{"compound": "Rb2CaH4", "system": "(001) film, about 15 Å thick, with F for the outermost H", "method": "HSE06 hybrid DFT", "E_vac − E_CBM [eV]": 0.71}
{"compound": "(100)-oriented orthorhombic ordered Ta0.5Nb0.5N surface", "space_group": "Imm2", "system": "d_slab = 8.7 Å", "method": "MACE-MPA-0 (machine-learned potential)", "E_surf [J m⁻²]": 2.57}
{"compound": "HfZr3O8", "space_group": "Pmm2", "system": "Sc substituting for Zr (site 2 of 2), 1 in 6", "method": "DFT (PBEsol)", "calculated largest energy gap near the Fermi level [eV]": 4.051, "calculated occupied-unoccupied gap [eV]": 0.000}
{"compound": "(010)-oriented monoclinic AlAuC2N4 surface", "space_group": "C2/m", "system": "d_slab = 7.9 Å", "method": "DFT (PBE)", "ionization potential (IP) [eV]": 5.66}
{"compound": "silica", "system": "(110) thin film, thickness ≈ 12 Å, S substituted for the outermost O", "method": "DFT (PBE)", "average nearest-neighbor distance ⟨dNN⟩ [Å]": 1.650, "out-of-plane distance between the outermost atoms [Å]": 13.40, "minimum distance d_min from a substitution site to any atom in the rest of the slab [Å]": 1.941}
{"compound": "rhombohedral CdSnTe2", "space_group": "R-3m", "method": "SevenNet-0 (machine-learned potential)", "formation energy [eV per atom]": -0.33}
{"compound": "cubic dipotassium sodium hexafluoroaluminate", "space_group": "Fm-3m", "system": "neutral vacancy on the fluorine sublattice, calculated in a cell of 40 atoms", "method": "PBE+D3", "net spin magnetic moment per cell [μB]": 1, "largest atomic spin magnetic moment [μB]": 0.106}
{"compound": "ordered Hf0.75Ti0.25Se2", "system": "nanosheet", "method": "DFT (PBE)", "calculated occupied-unoccupied gap [eV]": 0.107}
{"compound": "ordered CrBr0.5Cl2.5", "system": "nanosheet", "method": "DFT (PBE)", "remark": "doubtful: it includes the strain energy of another functional's geometry", "formation energy [eV per atom]": -1.14}
{"compound": "tetragonal Al4Ni", "space_group": "I4/m", "method": "DFT (PBE)", "cell volume per atom [A^3/atom]": 14.7}
{"compound": "rhombohedral gallium(II) sulfide", "space_group": "R-3m", "system": "nanosheet, 2-layer", "method": "r²SCAN+D4", "E_vac − E_CBM [eV]": 3.64}
{"compound": "monoclinic ordered GaSe0.5S0.5", "space_group": "Cm", "system": "nanosheet, 4-layer", "method": "PBE+D3", "remark": "doubtful", "ionization potential (IP) [eV]": 5.06}
{"compound": "(010)-oriented orthorhombic Al4TaTi surface", "space_group": "Amm2", "system": "d_slab = 3.9 Å", "method": "PET-OMat-S (machine-learned potential)", "E_surf [J m⁻²]": 1.75}
{"compound": "rutile TiO2", "space_group": "P42/mnm", "system": "(110) surface, 6.4 Å film", "experiment": "bulk TiO2 (P42/mnm): band gap = 2.92 eV (polycrystal, 93% dense, diffuse reflectance)", "method": "DFT (PBEsol)", "calculated band gap Eg [eV]": 2.42}
{"compound": "Sn5SiGe6", "space_group": "P31m", "system": "neutral Ge vacancy (site 1 of 3), 36-atom cell, from the pure elements", "method": "DFT (PBEsol)", "energy of formation [eV]": 1.85}
{"compound": "tetragonal Ti2CN", "space_group": "I41/amd", "method": "r2SCAN meta-GGA", "DOS within ~0.4 eV of EF [states/eV per atom]": 0.294}